Calculated properties

[PET-OMAD-S (machine-learned potential)] HgSn2SeTe2 in P-3m1 (remark: without LO-TO splitting): maximum zone-center phonon frequency (no LO-TO splitting) = 125 cm-1
[MACE-MPA-0 (machine-learned potential)] rutile-type VF2, +1% biaxial (001) strain at constant perpendicular cell length (remark: without LO-TO splitting): maximum zone-center phonon frequency (no LO-TO splitting) = 415 cm-1
[PBEsol] Ta2O5 in Cmmm (remark: without LO-TO splitting): maximum zone-center phonon frequency (no LO-TO splitting) = 855 cm-1
[Stillinger-Weber (force field)] Cd2SeTe in R3m (remark: without LO-TO splitting): maximum zone-center phonon frequency (no LO-TO splitting) = 242 cm-1
[PBE] cubic diamond (C), (110) biaxial strain, ε = +2% (remark: without LO-TO splitting): maximum zone-center phonon frequency (no LO-TO splitting) = 1279 cm-1; vs observed: unstrained C (diamond, Fd-3m): highest zone-centre phonon = 1332 cm⁻¹ (single crystal, Raman)
[r2SCAN] hexagonal close-packed Al, (0001) biaxial strain, ε = +0.5% (remark: without LO-TO splitting): maximum zone-center phonon frequency (no LO-TO splitting) = 334 cm-1
[PBEsol] PbCsCl3 in R3m, (0001) biaxial strain, ε = +0.5% (remark: without LO-TO splitting): maximum zone-center phonon frequency (no LO-TO splitting) = 137 cm-1
[PET-OMat-S (machine-learned potential)] YbC6 in P63/mmc (remark: without LO-TO splitting): maximum zone-center phonon frequency (no LO-TO splitting) = 1486 cm-1; vs observed: highest zone-centre phonon = 1515 cm⁻¹ (stage-1 graphite intercalation compound, 300 K, micro-Raman)
[PBE+D3(BJ)] In2S3 in R-3m (remark: without LO-TO splitting): maximum zone-center phonon frequency (no LO-TO splitting) = 288 cm-1; vs observed: In2S3 (beta, I41/amd): highest zone-centre phonon = 368 cm⁻¹ (300 K, Raman)
[PET-OMAD-S (machine-learned potential)] PbCdSSe in R3m (remark: without LO-TO splitting): maximum zone-center phonon frequency (no LO-TO splitting) = 238 cm-1
[PBEsol] CuAgO in Cmme, [001] axis strained uniaxially by -1% (remark: without LO-TO splitting): maximum zone-center phonon frequency (no LO-TO splitting) = 677 cm-1
[PBE] CdTi2 in I4/mmm (remark: without LO-TO splitting): maximum zone-center phonon frequency (no LO-TO splitting) = 268 cm-1